hexagonal In2GaAlS6 [P-6m2, #187] by PBE → calculated band gap 0.17 eV
monoclinic Cs2PNO6 [Pm, #6], biaxially strained by +2% in the (100) plane, cell otherwise fixed by PBE0@PBE → calculated band gap 5.80 eV
GaBNAs [R3m] by PET-OMat-S (machine-learned potential) (remark: without LO-TO splitting) → highest-frequency Γ mode without LO–TO splitting 885 cm⁻¹
cubic FePd (iron palladium) [Pm-3m, #221] by SCAN (remark: not the ground state) → D(E) averaged from about 0.2 eV below to about 0.2 eV above E_F 1.020 states/eV per atom, average v_F 3.687 10⁵ m/s, DOS spin polarization near E_F -71.78 %, largest local magnetic moment (spin contribution) 3.242 Bohr magnetons; vs lab value: FePd (CuAuI type, P4/mmm): ordered moment = 2.85 μB (for Fe)
monoclinic CoNiF4 [P21/c, #14], uniaxially strained by -0.75% along [010] by PBEsol → atomic volume 11.1 Å³ per atom
tetragonal Ca2TiPbO6 [P4/mmm, #123] by MACE-MPA-0 (machine-learned potential) → lowest optical phonon frequency at Γ (imaginary shown as negative) -206.6 cm⁻¹
rhombohedral ordered Ta0.8Nb0.2C [R-3m, #166], +2% biaxial strain parallel to (0001) by SevenNet-0 (machine-learned potential) → atomic volume 11.5 Å³ per atom
trigonal Y2InN3 [P-3m1, #164], lattice parameters set to Sc2InN3 values by HSEsol → calculated direct gap E_g,dir 2.666 eV
monoclinic HfZrSi3 [Cc, #9] by PBEsol → D(E) averaged from about 0.2 eV below to about 0.2 eV above E_F 0.475 states/eV per atom
orthorhombic ordered Ga0.25Sc0.75N [Pmm2, #25], P = 4 GPa by PBE → calculated direct gap E_g,dir 1.401 eV
tetragonal Tl5Te3 [I4/mcm, #140], +1% biaxial strain parallel to (100) by PBEsol → atomic volume 31.0 Å³ per atom; vs lab value: unstrained Tl5Te3 (I4/mcm): volume = 31.44 Å³/atom (diffraction)
monoclinic PbHg5S6 [Pm, #6] by PBE → Pb-site bond length averaged over the 4 nearest neighbours 2.833 Å
trigonal CuP2SbSe6 [P-31c, #163], biaxially strained by +1.6% in the (11-20) plane, cell otherwise fixed by PBE0 → calculated band gap 2.32 eV
orthorhombic TaMo2 [Fmmm, #69], lattice parameters set to WMo2 values by LDA (VWN) → D(E) averaged from about 0.2 eV below to about 0.2 eV above E_F 0.514 states/eV per atom, average v_F 7.815 10⁵ m/s
tetragonal CaTa2O6 (calcium metatantalate) [P42/mnm, #136] by PBE → atomic volume 12.7 Å³ per atom; vs lab value: CaTa2O6 (Pnma): volume = 12.41 Å³/atom (diffraction)
B2 ruthenium monosilicide by PBEsol → atomic volume 12.3 Å³ per atom
hexagonal YTe (yttrium monotelluride) [P-6m2, #187], +1.5% biaxial strain parallel to (0001) by PBE → lattice parameter a 4.164 Å, c-axis length 4.001 Å, density 5.985 g/cc, ⟨d_NN⟩ 3.127 Å, minimum distance from Y to its nearest neighbors 3.127 Å, longest center-to-vertex distance in the Y coordination polyhedron 3.127 Å
rhombohedral PbGeBi2 [R3m, #160] by PBE+D3(BJ) (remark: doubtful: it relaxed to a cell whose proportions differ from the given one's by over 8%) → calculated band gap 0.00 eV
VS2 (vanadium disulfide), freestanding sheet by optB88-vdW → D(E) averaged from about 0.2 eV below to about 0.2 eV above E_F 0.822 states/eV per atom, average two-dimensional elastic modulus E_2D 89.75 N/m
tetragonal MgCl2 (magnesium dichloride) [P42/mnm, #136] by PBE → m_h* (harmonic average over directions) 1.579 m_0
tetragonal FeCo6Pt [P4/mmm, #123], +1.5% biaxial strain parallel to (110) by EAM (force field) → E_strain 4.095 meV/atom, mean in-plane stress σ_∥ (positive = tensile) 3.806 GPa
4H-Ge [P63/mmc], +2.4% biaxial strain in the (0001) plane, other dimensions held by GFN1-xTB (tight binding) → E_strain 13.51 meV/atom, mean in-plane stress σ_∥ (positive = tensile) 3.443 GPa
hexagonal B2NAs [P-6m2, #187] by LDA → atomic volume 12.9 Å³ per atom
SrAg2Ga [R-3m], on the lattice of SrCu2Ga by r2SCAN → D(E) averaged from about 0.2 eV below to about 0.2 eV above E_F 0.412 states/eV per atom, average v_F 7.748 10⁵ m/s
orthorhombic In3N2As [Imm2, #44], -2% biaxial strain parallel to (001) by SevenNet-l3i5 (machine-learned potential) → atomic volume 19.4 Å³ per atom
W2NbS5Se, freestanding sheet by PBEsol (remark: doubtful) → workfunction 5.57 eV
cubic Sn (tin) [Pm-3m, #221] by r2SCAN+D3(BJ) → D(E) averaged from about 0.2 eV below to about 0.2 eV above E_F 0.526 states/eV per atom, average v_F 13.61 10⁵ m/s
CuAl2-type In2Cu by PBEsol → formation enthalpy -0.02 eV atom⁻¹
rhombohedral MgGeN2 (magnesium germanium nitride) [R3m, #160] by LAK → atomic volume 12.1 Å³ per atom
monoclinic Ta3SbO10 [Pm, #6] by PBE → Sb-site bond length averaged over the 6 nearest neighbours 2.001 Å
tetragonal Pb2TiSnO6 [P4/mmm, #123] by PBEsol → density 8.776 g/cc, ⟨d_NN⟩ 2.130 Å, lattice parameter a 4.011 Å, c-axis length 7.961 Å, Pb-site bond length averaged over the 12 nearest neighbours 2.830 Å
monoclinic Ta5NbC3 [Cm, #8], -2% biaxial strain parallel to (100) by optB88-vdW → D(E) averaged from about 0.2 eV below to about 0.2 eV above E_F 0.250 states/eV per atom